First-principles data

formula, space group, case, method, remark, volume [Å³/atom], lab value
L10 FePd, -, -, CHGNet 0.3.0 (machine-learned potential), doubtful: it relaxed to a cell whose proportions differ from the given one's by over 8%, 13.9, -
In2AuSb2, "P-1, no. 2", -, GGA-PBEsol, -, 24.6, -
ordered Sn0.5Si0.5O2, "F-43m, no. 216", -, MACE-MPA-0+D3(BJ) (machine-learned potential), -, 22.8, -
SiO2, Pna21, -0.75% uniaxial strain along [001], Tersoff (force field), -, 15.7, unstrained SiO2 (P3221): volume = 12.56 Å³/atom (diffraction)
Cu, Fm-3m, -, revPBE, -, 12.3, volume = 11.83 Å³/atom (diffraction)
TaBiLaKO6, "P4mm, no. 99", -, MACE-MPA-0 (machine-learned potential), -, 17.3, -
NiPdGe2, "Pmn21, no. 31", uniaxial [001] strain of -1%, r²SCAN, -, 14.8, -
rocksalt ScSb, -, -, PET-OMat-S (machine-learned potential), -, 25.6, volume = 25.14 Å³/atom (diffraction)